RPBE run on TaMoTe4, sheet finished: work function φ = 4.86 eV
LDA run on Al3P2As (No. 44) finished: hole eff. mass (directional harmonic avg.) = 0.309 m₀
PBEsol run on intermetallic IrCu (No. 194) finished: Fermi velocity averaged over the Fermi surface = 3.034 10⁵ m/s
PBE run on SnSiO4 (No. 31), biaxially strained by -1.2% in the (001) plane finished: a-axis lattice constant = 2.951 Å, length of lattice vector b = 9.078 Å, cell length c = 4.533 Å, crystallographic density Dx = 5.765 g cm⁻³, avg. NN distance rNN = 1.871 Å, d_min(Si–first shell) = 1.784 Å
r2SCAN+D3(BJ) run on Hf2ZrSe4Te2 (No. 156), biaxially strained by +2% in the (0001) plane finished: out-of-plane strain ε⊥ for the (0001) orientation = -1.012 %
r2SCAN+D3(BJ) run on LuS (P63mc) finished: formation energy from the elements = -1.66 eV/atom [experiment: LuS (Fm-3m): formation enthalpy = -416.6 kJ/mol, or -2.159 eV/atom (powder, 298 K, Knudsen effusion mass spectrometry with Gibbs-Duhem integration)]
PBE run on CoZrO3 (cobalt zirconium oxide) (No. 161) finished: formation energy from the elements = -2.25 eV/atom
rVV10 run on Cs2Se (P63/mmc), at 1 GPa finished: average electron effective mass = 0.28 m₀